Ba2CrRuO6 [R-3m, no. 166] by r²SCAN+U -> maximum on-site magnetic moment 2.27 Bohr magnetons, magnetization 0.00 T, energy gain of the FM state over the most stable alternative spin configuration -272 meV per magnetic atom
ramsdellite TiO2 by r²SCAN+rVV10 -> net magnetization 0.00 μ_B/atom
NaBaSb [Pnma, no. 62] by r²SCAN+rVV10 -> volumetric mass density 4.53 g cm⁻³, cohesive energy per atom 3.12 eV/atom
Ca2TiF6 [P-3m1, no. 164] by DFT-r2SCAN -> heat of formation -3.89 eV/atom
FeIrF6 [R-3] by DFT-r2SCAN -> maximum on-site magnetic moment 3.93 Bohr magnetons, magnetization 0.00 T, energy gain of the FM state over the most stable alternative spin configuration -2 meV per magnetic atom
Ca3Co2O6 [Cc, no. 9] by r²SCAN+U -> cell volume per atom 12.6 Å^3/atom
Y2Co2In [Cmmm] by DFT-r2SCAN -> heat of formation -0.34 eV/atom
MgMnTc2O6 [R3] by r²SCAN+U -> volumetric mass density 5.69 g cm⁻³, energy relative to competing phases 9 meV atom⁻¹
KInI2 [R-3m, no. 166] by DFT-r2SCAN -> heat of formation -1.10 eV/atom
LaCu2O4 [C2/c] by DFT-PBE -> maximum on-site magnetic moment 0.37 Bohr magnetons, magnetization 0.00 T, abs((N_↑ − N_↓)/(N_↑ + N_↓)) at EF 0.0 %, energy gain of the FM state over the most stable alternative spin configuration -1 meV per magnetic atom
delafossite CuTaN2 [R-3m] by DFT-r2SCAN -> cell volume per atom 12.4 Å^3/atom [experiment: volume = 12.38 Å³/atom (293 K, diffraction)]
LiTaF6 [R-3, no. 148] by DFT-r2SCAN -> volumetric mass density 4.71 g cm⁻³, energy relative to competing phases -75 meV atom⁻¹, cohesive energy per atom 5.34 eV/atom
ThRu4P12 [Im-3] by DFT-HSE06 -> computed minimum vertical gap between the valence and conduction bands 0.72 eV, computed band gap including spin-orbit coupling 0.36 eV, volumetric mass density 6.49 g cm⁻³, energy relative to competing phases -12 meV atom⁻¹
ZnP2O6 [Cc] by DD-r²SCANH with spin-orbit coupling -> computed VBM–CBM gap 9.59 eV
KRhF4 [Cmcm, no. 63] by DFT-HSE06 -> computed minimum vertical gap between the valence and conduction bands 2.59 eV
NaZn(CO3)(OH) [Pc, no. 7] by DFT-r2SCAN -> r2SCAN electronic dielectric constant 2.60
Cs2As3 [Fmmm] by AFQMC on cohesion (against r²SCAN) -> ΔE_coh (AFQMC − DFT) 0.01 eV/atom
Tl4GeS4 [Cc] by r²SCAN+rVV10 -> heat of formation -0.50 eV/atom
CsLuSnS4 [P2_1/m, no. 11] by r²SCAN+rVV10 -> net magnetization 0.00 μ_B/atom
K3Mg4Se4Br3 [Amm2] by r²SCANh -> cell volume per atom 29.9 Å^3/atom
NbO-type WN by DFT-r2SCAN -> net magnetization 0.00 μ_B/atom
KBa4BiP2 [Cmcm, no. 63] by r²SCAN+rVV10 -> net magnetization 0.00 μ_B/atom
TiBe5 [P6/mmm, no. 191] by DFT-r2SCAN -> net magnetization 0.00 μ_B/atom
AgMn2FeSe4 [I-42m, no. 121] by DFT-r2SCAN -> maximum on-site magnetic moment 4.20 Bohr magnetons, magnetization 0.30 T, energy gain of the FM state over the most stable alternative spin configuration -274 meV per magnetic atom
double perovskite Ca2NiOsO6 by DFT-PBE -> volumetric mass density 6.13 g cm⁻³, energy relative to competing phases 13 meV atom⁻¹, cohesive energy per atom 5.39 eV/atom, density of states at the Fermi energy 0.45 per eV per atom
NiCrO3 [R3c] by r²SCAN+rVV10 -> cell volume per atom 9.2 Å^3/atom
BaF2 [P63/mmc] by DFT-HSE06 -> heat of formation -3.91 eV/atom [experiment: BaF2 (Fm-3m): formation enthalpy = -1209 kJ/mol (298 K, experimental value from the JANAF tables)]
ErSeI [Pmmn] by DFT-PBE -> heat of formation -1.69 eV/atom
FeO(SO4) [P4/n, no. 85] by DFT-r2SCAN (remark: the magnetic order is undecided) -> net magnetization 0.57 μ_B/atom
LuPb2 [Cmcm, no. 63] by DFT-r2SCAN -> volumetric mass density 11.89 g cm⁻³, energy relative to competing phases -4 meV atom⁻¹, cohesive energy per atom 3.67 eV/atom, density of states at the Fermi energy 0.48 per eV per atom
Ce2Co5B2 [R-3m] by DFT-PBE -> shear modulus 79.8 GPa, modulus of elasticity 207 GPa
K2LiScSb2 [Ibam, no. 72] by DFT-HSE06 -> computed minimum vertical gap between the valence and conduction bands 1.50 eV